Calculated properties

## As₂Br₂ScV (Pm), [010] axis strained uniaxially by +0.5%
PBE+D3(BJ) results
remark: doubtful
m_h* (harmonic average over directions): 2.351 m_0

## Bi₂GaInO₆ (P-6m2)
DFT-PBEsol results
m_h* (harmonic average over directions): 1.317 m_0

## B₂GaN₄Sc (P-42m), [110] axis strained uniaxially by +0.8%
DFT-PBEsol results
m_h* (harmonic average over directions): 1.214 m_0
strain energy per atom: 0.557 meV atom⁻¹
uniaxial stress σ (positive in tension): 2.672 GPa

## Si₂N₂O (disilicon dinitride oxide) (Cmc2₁), (100) plane strained biaxially by +2%
WC results
m_h* (harmonic average over directions): 1.944 m_0

## AlInS₃ (Cm)
optB88-vdW results
m_h* (harmonic average over directions): 0.773 m_0

## MgO₇Zn₆ (C2/m), lattice parameters set to CdZn₆O₇ values
DFT (LDA) results
m_h* (harmonic average over directions): 0.853 m_0

## LaScO₃ (lanthanum scandium oxide) (P3m1), P = 8 GPa
DFT-PBEsol results
remark: doubtful
m_h* (harmonic average over directions): 2.176 m_0

## Al₂In₂OS₅ (C2), [100] axis strained uniaxially by -2%
DFT-PBEsol results
m_h* (harmonic average over directions): 0.511 m_0
strain energy per atom: 2.284 meV atom⁻¹
uniaxial stress σ (positive in tension): -2.090 GPa

## Hf₃S₄Se₂ (P-3m1), 33% unlike-species pairs, P-3m1 ordering
optB86b-vdW results
m_h* (harmonic average over directions): 0.298 m_0

## HgMgTe₃Zn (Imm2), (001) plane strained biaxially by +1%
SCAN results
m_h* (harmonic average over directions): 0.197 m_0

## Al₂Ga₃Sb₅ (R3m), [1-100] axis strained uniaxially by -1.5%
DFT-PBEsol results
remark: doubtful: the gap is so narrow that the bands may be inverted
m_h* (harmonic average over directions): 0.058 m_0

## PbSrZr2O6 (Amm2), on the lattice of BaSrZr2O6
DFT-PBE results
remark: doubtful
m_h* (harmonic average over directions): 1.545 m_0

## O₄SiSn (Cmmm)
DFT-PBE results
m_h* (harmonic average over directions): 1.411 m_0

## BiMnNa (P4/nmm), (110) plane strained biaxially by +1.5%
TASK results
m_h* (harmonic average over directions): 0.314 m_0
maximum atom-resolved spin moment: 4.344 μ_B
measured: unstrained BiMnNa (P4/nmm): ordered moment = 4.5 μB (powder, for Mn, 16 K, neutron diffraction)

## BiInS₂Te (Imm2)
DFT-PBE results
m_h* (harmonic average over directions): 1.312 m_0

## BGaP₂ (R3m), (0001) plane strained biaxially by -0.8%
DFT-PBE results
m_h* (harmonic average over directions): 0.264 m_0
strain energy per atom: 1.551 meV atom⁻¹
average of the two in-plane principal stresses (tension taken as positive): -1.909 GPa

## Mg₄O₇Te (F-43m), (001) plane strained biaxially by -2.4%
DFT-PBEsol results
remark: doubtful
m_h* (harmonic average over directions): 1.962 m_0

## Cd₂S₃Zn (C2), (001) plane strained biaxially by +1%
DFT-PBE results
m_h* (harmonic average over directions): 0.322 m_0

## NaLaTi2O6 (P4/mmm)
DFT (r2SCAN) results
remark: doubtful
m_h* (harmonic average over directions): 1.231 m_0

## Ge₂SSb₂Te₄ (R3m)
r²SCAN+rVV10 results
m_h* (harmonic average over directions): 0.537 m_0

## CdGeMgO₆Sn (R3), (0001) plane strained biaxially by -1.5%
DFT-PBEsol results
m_h* (harmonic average over directions): 1.756 m_0
strain energy per atom: 6.022 meV atom⁻¹
average of the two in-plane principal stresses (tension taken as positive): -5.731 GPa

## Au₆CdSe₆Zr (R3)
DFT-PBEsol results
remark: doubtful
m_h* (harmonic average over directions): 0.739 m_0

## AlInO₃ (R3c), (10-10)-plane biaxial strain: +1%, cell clamped out of plane
DFT-PBE results
remark: doubtful
m_h* (harmonic average over directions): 2.597 m_0

## BaCuSF (barium copper sulfide fluoride) (P4/nmm)
DFT (LDA) results
m_h* (harmonic average over directions): 0.828 m_0

## MgCd5S3Se3 (P3m1)
DFT-PBEsol results
m_h* (harmonic average over directions): 0.274 m_0

## GeMgO₂ (P2₁/m)
PBE+D3(BJ) results
m_h* (harmonic average over directions): 1.052 m_0
VRH shear modulus G: 26.81 GPa
isotropic Young's modulus in the Voigt–Reuss–Hill (VRH) scheme: 70.09 GPa
maximum zone-centre vibrational frequency of the computational cell: 650.0 cm^-1
VRH Poisson's ratio: 0.307
isotropic aggregate V_P: 4.964 km/s

## La₂Ti₂O₇ (lanthanum dititanate) (Cmc2₁)
DFT-PBEsol results
remark: doubtful
m_h* (harmonic average over directions): 3.790 m_0

## O₄SnZr (Cmmm)
PW91 results
m_h* (harmonic average over directions): 1.620 m_0

## Br₂GeI₂Sn (R3m)
rev-vdW-DF2 results
remark: doubtful
m_h* (harmonic average over directions): 2.061 m_0

## Ga₅InN₆ (P3m1), (0001) plane strained biaxially by +1.5%
DFT-PBEsol results
m_h* (harmonic average over directions): 0.518 m_0
strain energy per atom: 6.053 meV atom⁻¹
average of the two in-plane principal stresses (tension taken as positive): 5.356 GPa

## ZrGeO₄ (zirconium orthogermanate) (I-4m2)
DFT-PBEsol results
remark: doubtful
m_h* (harmonic average over directions): 5.461 m_0

## C₅GeSi₄ (P3m1)
DFT-PBEsol results
m_h* (harmonic average over directions): 0.559 m_0